Simulation summary

r²SCAN gives K2Mg2Al2(OH)F11 (P212121) a volume of 13.3 Å³ per atom.
r²SCAN predicts that Cu2ZnGe2 (P3m1, no. 156) has a volume of 16.5 Å³ per atom.
r²SCAN predicts that Pt2BeSi (Pmn21, no. 31) has a volume of 13.6 Å³ per atom.
r²SCAN gives Li4CaTeI4 (P3m1, no. 156) a volume of 33.0 Å³ per atom.
r²SCAN predicts that Sn5Si (P-1, no. 2) has a volume of 32.4 Å³ per atom.
r²SCAN predicts that hydrogen silsesquioxane (H2Si2O3) (P321, no. 150) has a volume of 15.3 Å³ per atom. When H2Si2O3 (R-3) is measured, the volume is 12.80 Å³/atom (29 K, diffraction).
r²SCAN gives ZnBeAlSi2BN6 (P1) a volume of 8.8 Å³ per atom.
r²SCAN predicts that Ca2Ge2O6(O2) (P1, no. 1) has a volume of 13.6 Å³ per atom.
r2SCAN+rVV10 predicts that Sn3O5Te (Pca21, no. 29) has a volume of 16.4 Å³ per atom.
r²SCAN predicts that MnN (P63/mmc) has a volume of 9.2 Å³ per atom.
r²SCAN gives NiIr2Cu (P4mm) a volume of 12.7 Å³ per atom.
r²SCAN predicts that Sr3Y2Sb4 (I-4, no. 82) has a volume of 33.9 Å³ per atom.
r²SCAN gives PdZrO3 (P-1, no. 2) a volume of 12.0 Å³ per atom.
r2SCAN+U gives zinc germanate (Zn2GeO4) (I-42d, no. 122) a volume of 12.0 Å³ per atom. When Zn2GeO4 (R-3) is measured, the volume is 13.41 Å³/atom (diffraction).
r2SCAN+rVV10 gives CuNiCoSnS4 (I-4, no. 82) a volume of 18.9 Å³ per atom.
r²SCAN predicts that Co2IrB (Pnma, no. 62) has a volume of 10.3 Å³ per atom.